Computed values

r²SCAN+rVV10 gives Cs2HgS2 (C2/m, no. 12) a cell volume per atom of 42 Å^3/atom.
r²SCAN+rVV10 gives NiAlAsSe (P3m1, no. 156) a formation energy per atom of -0.6 eV per atom.
r²SCAN with spin-orbit coupling in second variation gives Cr2O3 (R-3c, no. 167) an orbital magnetic moment of the most magnetic atom (r2SCAN) of -0.023 Bohr magnetons.
r2SCAN meta-GGA predicts that Fe4Be23B4 (R-3m, no. 166) has a bulk modulus B0 of 165 GPa.
r2SCAN meta-GGA gives NaZnBi6 (P21/m, no. 11) a cell volume per atom of 32 Å^3/atom.
r²SCAN+rVV10 gives ZnSnSiO5 (P-1, no. 2) a cell volume per atom of 12 Å^3/atom.
r²SCAN+rVV10 predicts that Mg3VN2Se2 (Cmcm, no. 63) has a mass density of 4.19 g/cm3, a ΔE vs. competing phases of 95 meV/atom, a cohesive energy of 4.44 eV per atom and a DOS at the Fermi level of 0.15 per eV per atom.
HSE06 hybrid DFT predicts that In2S (P63/mmc, no. 194) has a theoretical Eg of 0.0 eV.
r2SCAN meta-GGA gives the LaFe3O6(111) surface (Iba2, no. 45) (remark: perhaps lowered by a distortion) an E_surf of 0.9 J/m2.
r2SCAN meta-GGA gives Cu3ZnO4 (Fm-3m) a cell volume per atom of 11 Å^3/atom.
r2SCAN meta-GGA gives CsZr3F13 (P63mc, no. 186) a cell volume per atom of 15 Å^3/atom.
HSE06 hybrid DFT gives K3Nd2Sb3 (C2/m, no. 12) (remark: 4f levels left out) a theoretical Eg^dir of 0.52 eV.
PBEsol+DMFT at 600 K with a fixed double counting, paramagnetic gives Co2Ni (Pnma) (double counting: fixed, kelvin: 600) a theoretical paramagnetic-phase band gap from dynamical mean-field theory of 0.0 eV, a DMFT mass enhancement of 2.20, a Sommerfeld constant per formula unit calculated within DMFT of 58.6 mJ/(mol K²), a maximum persistent local magnetic moment along one axis in the paramagnetic state (DMFT) of 0.90 Bohr magnetons and a maximum DMFT instantaneous local moment √⟨m_z²⟩ of 1.64 Bohr magnetons.
r²SCAN0 gives BPO4 (C2221, no. 20) a magnetic moment per atom of 0.0 Bohr magnetons per atom.
DFT (PBEsol) predicts that inverse spinel NiAl2O4 (P4122, no. 91) has a formation energy per atom of -2.4 eV per atom. Experiment gives NiAl2O4 (Fd-3m) a formation enthalpy of -1921 kJ/mol (298 K, Kubaschewski's thermochemical tables).
GW (G₀W₀@r²SCAN) gives K8SrCaW4ReO20(AsO4) (P1) a theoretical Eg of 6.1 eV.